Simulation summary

Task: estimate the HSE06 result for Be3N2 (beryllium nitride) in P6_3/mmc.
Answer: theoretical minimum direct band gap 6.170 eV
In the lab, Be3N2 (Ia-3) shows a band gap of 3.8 eV (film, ellipsometry).